Simulation summary

At the PBEsol level, Li2Pt7Pd7 (space group Cm) (remark: doubtful: it includes the strain energy of another functional's geometry) shows an enthalpy of formation of -0.2 eV per atom. According to r2SCAN, Mg2Bi2O7 (space group C2/m) has an enthalpy of formation of -1.5 eV per atom. At the PBE level, Cd2InAsO2 (space group I4/mmm) (remark: doubtful: it includes the strain energy of another functional's geometry) shows an enthalpy of formation of -0.5 eV per atom. According to LDA, Al2SeS (space group R3m) has an enthalpy of formation of -0.9 eV per atom. According to LDA, MnFe4Co3 (space group Pm) (remark: doubtful: it includes the strain energy of another functional's geometry) has an enthalpy of formation of 0.1 eV per atom. According to r2SCAN+rVV10, WReS2Se2 (space group Pm) (remark: doubtful: it includes the strain energy of another functional's geometry) has an enthalpy of formation of -0.5 eV per atom. When NiO (Fm-3m) is measured, the formation enthalpy is -239.7 kJ/mol (298.15 K). At the r2SCAN level, NiO (space group P4/nmm) (remark: doubtful: it includes the strain energy of another functional's geometry) shows an enthalpy of formation of -0.7 eV per atom. According to PET-OMat-S (machine-learned potential), Ge3C (space group Cm) has an enthalpy of formation of 0.4 eV per atom. According to PBE, ZnGeN2 (zinc germanium nitride) (space group R-3m) (remark: doubtful: it includes the strain energy of another functional's geometry) has an enthalpy of formation of 0.3 eV per atom. According to PBE, InNaO (space group P4/mmm) has an enthalpy of formation of -0.9 eV per atom. According to PBE, MnAl4Sn (space group C222_1) has an enthalpy of formation of 0.1 eV per atom. According to PBE, HfZrS4 (space group Pc) has an enthalpy of formation of -1.5 eV per atom. According to PBE+D3(BJ), ZnIn2Se4 (zinc indium selenide) (space group Ama2) has an enthalpy of formation of -0.6 eV per atom. At the SCAN level, W2MoO9 (space group P-3m1) (remark: doubtful: it includes the strain energy of another functional's geometry) shows an enthalpy of formation of -2.2 eV per atom. According to PBEsol, TiTaCo6 (space group P4/mmm) (remark: doubtful: it includes the strain energy of another functional's geometry) has an enthalpy of formation of -0.3 eV per atom. Experimentally, Ge2Bi2Te5 (P-3m1) has a formation enthalpy of -210 kJ/mol (powder, 298 K, EMF of concentration cells). At the MACE-MPA-0 (machine-learned potential) level, Ge2Bi2Te5 (space group Cm) shows an enthalpy of formation of -0.1 eV per atom. At the PBE level, CdHgZn2S4 (space group P3m1) (ordered, space group P3m1, 10% unlike pairs) (remark: doubtful: it includes the strain energy of another functional's geometry) shows an enthalpy of formation of -0.6 eV per atom. At the PBE+U level, KNaMn4O9 (space group C2/m) shows an enthalpy of formation of -1.8 eV per atom. According to r2SCAN, Y4P2S3 (space group P-6m2) has an enthalpy of formation of -1.9 eV per atom. When CoAs (Pnma) is measured, the formation enthalpy is -56.9 kJ/mol. At the PBEsol level, NiAs-type cobalt arsenide shows an enthalpy of formation of -0.3 eV per atom. In the lab, Mn4N (Pm-3m) shows a formation enthalpy of -30 kcal/mol, or -0.26 eV/atom (298 K). At the PBEsol level, Mn4N (tetramanganese nitride) (space group Pm-3m) (remark: doubtful) shows an enthalpy of formation of -0.3 eV per atom. According to revPBE+D3(BJ), In2GaSb3 (space group C222_1) (remark: doubtful: it includes the strain energy of another functional's geometry) has an enthalpy of formation of 0.0 eV per atom. Measurements on Si3N4 (β, P63) find a formation enthalpy of -827.8 kJ/mol. According to LDA, willemite-II silicon nitride has an enthalpy of formation of -1.4 eV per atom. According to PBEsol, cubic perovskite lead metastannate has an enthalpy of formation of -1.4 eV per atom. At the PBE+D3(BJ) level, Ge3Sn8C3 (space group Cm) shows an enthalpy of formation of 0.7 eV per atom. According to LDA, PbGe3 (space group R3m) has an enthalpy of formation of 0.2 eV per atom. At the PBEsol level, CrNbO4 (chromium niobate) (space group Cmmm) shows an enthalpy of formation of -2.4 eV per atom. According to PBE, ZrTa2Si3 (space group P-3m1) (remark: doubtful: it includes the strain energy of another functional's geometry) has an enthalpy of formation of -0.3 eV per atom. At the PBEsol level, IrPdNi2Si4 (space group Pm) shows an enthalpy of formation of -0.6 eV per atom. At the LAK level, ZrTaSi4 (space group P2) (remark: doubtful: it includes the strain energy of another functional's geometry) shows an enthalpy of formation of -0.4 eV per atom. According to SevenNet-0 (machine-learned potential), NbTi3O8 (space group C222) has an enthalpy of formation of -2.9 eV per atom. According to PBEsol, TaNbC (space group P3m1) has an enthalpy of formation of -0.6 eV per atom.